Calculated properties

Q: What does r²SCAN give for BaCo₂O₄ (No. 40)?
A: The volume is 15 Å3/atom.

Task: estimate the r²SCAN result for CaCoO₂ (No. 227).
Answer: volume 11 Å3/atom

Q: What does r2SCAN+rVV10 give for KOH·2H₂O (No. 26)?
A: The volume is 9 Å3/atom.

Task: estimate the r²SCAN result for La2MnPdO6 (P21/c).
Answer: volume 13 Å3/atom

Task: estimate the r²SCAN result for YUAs₂ (No. 166).
Answer: volume 25 Å3/atom

Q: What does r²SCAN give for LaNiH₇ (No. 194)?
A: The volume is 8 Å3/atom.

Task: estimate the r²SCAN result for UTa4C5 (I4/m).
Answer: volume 12 Å3/atom

Q: What does r2SCAN+rVV10 give for Ba₂SbBSe₅ (No. 11)?
A: The volume is 30 Å3/atom.

Task: estimate the r2SCAN+rVV10 result for LiNbN₂ (No. 10).
Answer: volume 11 Å3/atom

Task: estimate the r2SCAN+rVV10 result for BeMn₄Se₅ (No. 82).
Answer: volume 23 Å3/atom

Task: estimate the r²SCAN result for Ca₅Sn₃ (No. 193).
Answer: volume 32 Å3/atom

Task: estimate the r²SCAN result for BiCuSe₂ (No. 166).
Answer: volume 22 Å3/atom

Task: estimate the r2SCAN+D4 result for C₃H₇O₃Br (No. 1) (without spin polarization).
Answer: volume 11 Å3/atom

Task: estimate the r2SCAN+rVV10 result for Cs₂NiHgH₆ (No. 225).
Answer: volume 17 Å3/atom

Q: What does r2SCAN+rVV10 give for Fr₃Ra₂SbBr₄ (No. 123)?
A: The volume is 40 Å3/atom.

Q: What does optB86b-vdW give for BaTe₂S (No. 63)?
A: The volume is 32 Å3/atom.

Q: What does r2SCAN+rVV10 give for SrBi₂Se₄ (No. 122)?
A: The volume is 29 Å3/atom.

Q: What does r2SCANh give for Li2Sr3Zn2P4 (P-3m1)?
A: The volume is 21 Å3/atom.

Task: estimate the r²SCAN result for NaLu₂CuS₄ (No. 12).
Answer: volume 21 Å3/atom

Task: estimate the r²SCAN result for CsAgBr2 (Cmcm).
Answer: volume 34 Å3/atom
Experiment gives it a volume of 33.86 Å³/atom (diffraction).

Task: estimate the GGA-PBE result for BaICl (Pnma).
Answer: volume 36 Å3/atom

Task: estimate the r²SCAN result for PrMnCo₄ (No. 65).
Answer: volume 15 Å3/atom

Q: What does r2SCAN+rVV10 give for B₂CN₂ (No. 156)?
A: The volume is 9 Å3/atom.

Task: estimate the r2SCAN+U result for NiFe3O5F (P21).
Answer: volume 10 Å3/atom

Q: What does r²SCAN give for Ba₇Gd₂O₁₀ (No. 166)?
A: The volume is 19 Å3/atom.

Task: estimate the r2SCAN+rVV10 result for Ag₂TiBr₆ (No. 162).
Answer: volume 28 Å3/atom

Q: What does GGA-PBE give for LaCu3Fe4O12 (Im-3)?
A: The volume is 10 Å3/atom.
In experiments on it, the volume is 10.21 Å³/atom (100 K, diffraction).

Task: estimate the r²SCAN result for LiFe3N (P4/mmm).
Answer: volume 11 Å3/atom

Task: estimate the r2SCAN+rVV10 result for Sn₃(PO₄)F₃ (No. 146).
Answer: volume 17 Å3/atom
Experiment gives Sn3(PO4)F3 (R3) a volume of 17.34 Å³/atom (diffraction).

Task: estimate the r²SCAN result for SrInGe (P63/mmc).
Answer: volume 28 Å3/atom

Q: What does r2SCAN+rVV10 give for Li₄TiS₄ (No. 63)?
A: The volume is 19 Å3/atom.

Q: What does r2SCAN+rVV10 give for Cs₂AgMnTe₄ (No. 119)?
A: The volume is 35 Å3/atom.